Simulation summary

[DFT (PBEsol)] Sc3In2N5 (R-3m), +1.2% biaxial strain in the (0001) plane: average electron effective mass = 0.62 m₀
[PBE+D3(BJ)] WMo2ReSe8 (Pmm2), -2% biaxial strain in the (010) plane: electronic DOS in a window of about ±0.4 eV centered on the Fermi energy = 0.211 states/eV per atom, ΔE vs. the undeformed cell = 10.55 meV atom⁻¹, average in-plane normal stress (+ tensile, − compressive) = -4.273 GPa
[r2SCAN meta-GGA] lutetium tantalate (No. 119) (remark: doubtful: it includes the strain energy of another functional's geometry): E_f = -3.56 eV/atom
[DFT (PBEsol)] Sr2Mn2O5 (P4/mmm), started as Cmmm (remark: not the ground state): volume per atom = 12.2 Å³ per atom; vs lab value: Sr2Mn2O5 (Pbam): volume 12.58 Å³/atom (diffraction)
[DFT (PBE)] α-lead fluoride, +0.5% (010) biaxial strain: average electron effective mass = 0.82 m₀
[HSE06 hybrid DFT] BC8 carbon: calculated VBM–CBM gap = 3.55 eV; vs lab value: C (diamond, Fd-3m): band gap 5.4 eV (300 K)
[vdW-DF-C09] AlB5P6 (No. 38): electronic DOS in a window of about ±0.4 eV centered on the Fermi energy = 0.064 states/eV per atom
[DFT-LDA] AlGe2TaO6 (Fm-3m), at 7.5 GPa: hole effective mass (harmonic mean over directions) = 0.393 m₀
[MACE-MPA-0 (machine-learned potential)] PdNiGe2 (Pmn21), -2.4% biaxial strain in the (010) plane: volume per atom = 14.8 Å³ per atom
[GFN1-xTB (tight binding)] ordered Si0.5Ge0.25Sn0.25 (No. 25), +3% (001) biaxial strain, out-of-plane dimension fixed (remark: without LO-TO splitting): highest-frequency Γ mode without LO–TO splitting = 398 cm⁻¹
[DFT-LDA] WMo3Se4Te4 (P3m1) (remark: doubtful: it includes the strain energy of another functional's geometry): E_f = -0.40 eV/atom
[revTPSS] arsenic, free-standing 2D crystal, uniaxial strain ε_yy = +1%, y in-plane and ⊥ shortest lattice vector: electron affinity (EA) = 3.76 eV